First-principles data

Formula, Space group, Case, Method, Result, expt.
Ag₂MgGeSe₃Te, No. 8, -, r²SCAN, volume 27.2 Å³ per atom, -
Sr₂Bi₂S₇, No. 74, at a pressure of 8 GPa, r²SCAN, lattice constant a 9.671 Å; lattice constant b 10.43 Å; density 5.252 g/cm³; mean distance to the nearest neighbour 2.594 Å; change in volume -11.88 %, -
delafossite YCuO2, R-3m, -, PBEsol, formation energy -2.41 eV per atom, -
Zr₄P₃O, No. 65, -, SOGGA, volume 16.3 Å³ per atom, -
W₅VN₆, No. 156, -, HSE06, volume 11.3 Å³ per atom, -
PdGa, No. 221, -, PBEsol, density of states within about 0.2 eV of the Fermi level 0.329 states/eV per atom; mean Fermi velocity 8.905 10⁵ m/s; shear modulus (Hill average) 30.43 GPa; Young's modulus (Hill average) 85.90 GPa; elastic constant C11 182.2 GPa; elastic constant C12 151.5 GPa, -
Ba2SrCaTe4, P2/m, -, r²SCAN, lattice constant a 8.333 Å; lattice constant b 4.812 Å; lattice constant c 8.348 Å; density 4.801 g/cm³; mean distance to the nearest neighbour 3.349 Å; β of the conventional cell 109.4 °, -
TiWS₃Se, No. 160, -, LDA, density of states within about 0.2 eV of the Fermi level 0.371 states/eV per atom, -
Ca₄Se₃, No. 166, -, PBEsol, elastic constant C33 74.81 GPa; elastic constant C44 21.61 GPa; Poisson's ratio (Hill average) 0.255; longitudinal speed of sound in a polycrystal 4.608 km/s; transverse speed of sound in a polycrystal 2.643 km/s; elastic Debye temperature 288.0 K, -
fcc argon, No. 225, at a pressure of 4.5 GPa, vdW-DF-cx, volume 25.9 Å³ per atom, -
ScNbCN, No. 187, -, PBEsol, formation energy -1.20 eV per atom, -
CO2-III, Cmce, -1.2% uniaxial strain along [100], HSE06+D3, volume 15.1 Å³ per atom, "unstrained CO2 (Pa-3): volume = 14.82 Å³/atom (150 K, diffraction)"